Simulation summary

According to DFT-LDA, a neutral Se vacancy (site 3 of 6) in β-KP2SbSe6 (P21) (40-atom cell) has a calculated width of the largest electronic gap close to E_F of 1.482 eV and a calculated energy gap between occupied and unoccupied states of 1.482 eV.
At the r2SCAN meta-GGA level, LaLuO2Te (I4mm) shows a G_Hill of 23.58 GPa, a VRH Young's modulus of 64.45 GPa, a stiffness matrix element C11 of 176.7 GPa, a stiffness matrix element C12 of 43.09 GPa, a stiffness matrix element C13 of 41.82 GPa and a stiffness matrix element C33 of 126.3 GPa.
At the r2SCAN+D3(BJ) level, a neutral S-site vacancy (V_S) (site 1 of 3) in W₂S₃Se (Imm2) (24-atom cell) shows an average outward displacement of the defect's nearest neighbors of -0.042 Å and a maximum atomic displacement in the host lattice of 0.065 Å.
At the DFT (PBEsol) level, AlNiLaMg (110) (Cmc2₁) (11.9 Å film) shows a surface energy γ of 1.33 J/m^2.
According to TPSS, MgCsP (P4/nmm) has an electron band mass of 0.43 m0.
At the HSEsol level, SrAuP (P213) shows a calculated energy gap of 1.12 eV.
At the vdW-DF-cx level, NbTi₃ (010) (Amm2) (6.3 Å film) (remark: doubtful: it includes the strain energy of another functional's geometry) shows a surface energy γ of 2.32 J/m^2.
According to HSE06 hybrid DFT, the (100) surface of Sn2HgS3 (I4/mmm) (3.9 Å film) has a calculated E_g^dir of 2.315 eV.
According to r2SCAN meta-GGA, vanadium replacing Re in ReLi₂O₃ (R3̄c) (1 in 8) has an a-axis lattice constant of 4.967 Å, a unit-cell parameter c of 14.77 Å, an average bond length at the dopant site (6 nearest neighbors) of 2.034 Å and a change in cell volume per atom of -1.131 %.
According to r2SCAN-L, GaInS₂ (C2/c) has an electron band mass of 0.32 m0.
At the WC level, KLiS (P63/mmc) shows a calculated E_g^dir of 2.659 eV.
At the r2SCAN meta-GGA level, HgCd₄S₃Se₂ (010) (Imm2) (10.5 Å film) shows a surface energy γ of 0.37 J/m^2.
At the PET-OMAD-S (machine-learned potential) level, Sr₄NaB₃N₆ (Im3̄m) shows a volume of 15.0 Å3/atom. In the lab, Sr4NaB3N6 (Im-3m) shows a volume of 15.48 Å³/atom (diffraction).
At the r2SCAN meta-GGA level, a neutral O interstitial (Oᵢ) in FeLaBa₂O₆ (Fm3̄m) (30-atom cell) (remark: not the ground state) shows a total spin moment per cell of 9 μB and a max. atomic spin moment m_s of 2.546 μB.
According to HSE06 hybrid DFT, Ca2NiAgC (P4/mmm) has a bulk elastic modulus of 68 GPa.
According to MS1, Al₃GaAs₂Sb₂ (112̄0) (P3m1) (6.3 Å film) has an IP of 5.29 eV.
At the r2SCAN meta-GGA level, Hg replacing Au (Hg_Au) (next to 2 Au, 3 In and 4 Sb) in In₃Au₄Sb (Pmm2) (25% Hg) shows an average DOS within approximately ±0.4 eV of the Fermi level of 0.360 states/eV per atom.
At the r2SCAN+D3(BJ) level, a neutral O vacancy (site 1 of 2) in La2IrRhP2O2 (P-4m2) (32-atom cell, from the pure elements) shows a formation energy E_f of 5.74 eV.
At the r2SCAN+SOC level, a neutral Sn antisite on the Ni site (Sn_Ni) in Sn₂Ni (Fm3̄m) (24-atom cell, Sn-rich) (remark: doubtful) shows a formation energy E_f of 2.65 eV.
According to DFT (PBEsol), CaPbO3 (Pnma) has a volume of 13.6 Å3/atom.
At the r2SCAN+D3(BJ) level, an isolated sheet of NbS₂ (R3̄m) (1 layer) shows an E_vac − E_F of 5.39 eV.
According to PBEsol+DMFT, Hf replacing Ti (Hf_Ti) in Ta₂TiZrN₄ (Pmm2) (1 in 4) has a largest long-lived d-shell local moment in the paramagnetic state of 0.126 μB and a maximum short-time (τ = 0) d-shell moment of 1.444 μB.
At the HSE12s+SOC level, Sr₅Se₄Te (100) (I4/m) (19.9 Å film) shows a conduction band minimum below the vacuum level of 2.21 eV.
At the r2SCAN+SOC level, a neutral W vacancy (site 1 of 7) in Ta4NbW11 (P-4m2) (32-atom cell, from the pure elements) (remark: doubtful: it includes the strain energy of another functional's geometry) shows a formation energy E_f of 4.42 eV.